First-principles data

WN, (11-20) film, about 7 Å thick by LDA -> DOS within ~0.2 eV of EF 0.652 states/eV per atom
ordered BaSi1.5Ge0.5 (space group Imm2) by PBE+D3 (remark: doubtful: it includes the strain energy of another functional's geometry) -> enthalpy of formation -0.37 eV/atom
(11-20) ordered Si0.5Ge0.25Sn0.25 surface (space group P3m1), hydrogen-terminated film, 8.1 Å thick by PBE -> electron affinity (EA) 3.32 eV
ordered ZnS0.2Se0.4Te0.4 (space group Cm), V(Zn)^{×} (next to 4 Te), 30-atom cell, chemical potentials of the pure elements by PET-OMat-S (machine-learned potential) -> E_f 1.66 eV
(100) Ba1 C1 O3 surface (space group C2/m), d_slab = 10.1 Å by PBEsol -> surface energy 0.36 J/m²
(100) Ir1 Pd1 Si2 surface (space group Pmn2_1), d_slab = 5.3 Å by r2SCAN -> work function φ 4.86 eV
(0001) Sn2 W1 surface (space group P6_222), d_slab = 15.0 Å by HSE06 -> calculated bandgap 0.00 eV
In1 Se2 Ta1 (space group P-6m2) by PBEsol -> DOS within ~0.2 eV of EF 0.380 states/eV per atom
Li2 Pt1 Sb1 (space group F-43m), Bi(Sb), 1 out of 8 by RPBE -> DOS within ~0.4 eV of EF 0.299 states/eV per atom
ordered Zr0.5Ti0.5O2 (space group P2_1) by PBEsol -> calculated bandgap 2.60 eV [experimental value: Zr0.5Ti0.5O2 (alloy, Pbcn): band gap 3.65 eV (diffuse reflectance at room temperature)]
W3Mo2 (space group Fmmm), (010) surface, 9.0 Å film by PBEsol -> DOS within ~0.2 eV of EF 0.856 states/eV per atom
(110) Ag1 Al1 Cd1 Sc1 surface (space group F-43m), d_slab = 4.7 Å by PBEsol -> work function φ 4.14 eV
WMo3N4 (space group P3m1) by LDA -> unit-cell edge length a 2.818 Å, unit-cell parameter c 22.55 Å
ordered Sn0.2Si0.8C (space group R3m), H(i)^{×}, supercell size: 30 atoms by PBE -> greatest distance moved by any host atom 0.195 Å
(010) ordered NiGe0.5Si0.5 surface (space group Pmc2_1), d_slab = 17.3 Å by PBEsol -> work function φ 4.41 eV
ordered Sn0.5Ge0.5F2 (space group C222_1) by r2SCAN+rVV10 -> cell volume per atom 16.4 Å3/atom
Si2 Sr1 (space group P4_332) by PET-OMAD-S+D3(BJ) (machine-learned potential) -> enthalpy of formation -0.49 eV/atom [experimental value: Si2 Sr1 (I41/amd): formation enthalpy -120.9 kJ/mol, or -0.4177 eV/atom (298 K, Knudsen effusion mass spectrometry and weight loss)]
Hf2 S1 (space group P6_3/mmc), Br(S), 1 out of 8 by PBE -> ΔE_sub 2.52 eV
ordered WSe1.75Te0.25 (space group P3m1) by r2SCAN -> calculated max. energy gap near EF 0.785 eV, calculated energy gap between occupied and unoccupied states 0.785 eV
MgCdS2 (space group P3m1), (11-20) surface, 4.1 Å film by PBE -> calculated bandgap 2.90 eV
(010) Ge2 Ti1 surface (space group Immm), d_slab = 8.8 Å by r2SCAN (remark: doubtful) -> DOS within ~0.2 eV of EF 0.407 states/eV per atom
Hf1 S2 Se2 Sn1 (space group Pm), isolated sheet, 2-layer by PBE+D3(BJ) -> cleaving energy 0.37 J/m²
B2 TaMo by PBEsol -> unit-cell edge length a 3.197 Å
HfPtS2Te2 (space group Pm) by rev-vdW-DF2 -> DOS within ~0.2 eV of EF 0.188 states/eV per atom